Simulation summary

ordered Si0.5Ge0.5O2 (space group P1); r2SCAN+D3(BJ)-ATM; atomic volume 17.6 Å^3/atom
Mg2CdZn3O6 (space group R3); SevenNet-0 (machine-learned potential); atomic volume 13.0 Å^3/atom
CsRbK2Nb4O12 (space group I4/mmm); r2SCAN+rVV10; atomic volume 13.1 Å^3/atom
CsRbSnBr2I4 (space group Cm); SevenNet-0+D3(BJ) (machine-learned potential); atomic volume 40.0 Å^3/atom
cubic PbTiO3 (space group Pm-3m); MACE-MPA-0 (machine-learned potential); atomic volume 12.6 Å^3/atom; vs lab value: PbTiO3 (P4mm): volume 12.67 Å³/atom (158 K, diffraction)
ordered WS0.5Se1.5 (space group C2/m); r2SCAN+D3(BJ); atomic volume 19.9 Å^3/atom
tetragonal BaSnF4; PBE+D3(BJ); atomic volume 17.4 Å^3/atom
ordered Hf0.5Zr0.5O2 (space group Pc); PBE; atomic volume 11.8 Å^3/atom